DFT results

r2SCAN+U run on Zn2FeAl3O8 (R-3m) finished: theoretical density = 4.81 g/cm3, energy above the lowest-energy combination of other phases = 10 meV/atom
r2SCAN+U run on nickel oxide (Ni₈O₉) (#12) (remark: the magnetic order is undecided) finished: largest local moment = 1.69 μB, magnetization = 0.15 T, magnitude of the spin polarization at the Fermi level = 25 %, energy gain of the FM state over the most stable alternative spin configuration = -35.2 meV per magnetic atom
r2SCAN run on yttrium chromium iron silicide (YCrFeSi₂) (#119) finished: largest local moment = 2.14 μB, magnetization = 0.00 T, magnitude of the spin polarization at the Fermi level = 0.0 %, energy gain of the FM state over the most stable alternative spin configuration = -37 meV per magnetic atom
r2SCAN run on Ba2NiWO6 (Fm-3m) finished: atomic volume = 13.1 Å³ per atom [lab value: volume 13.12 Å³/atom (diffraction)]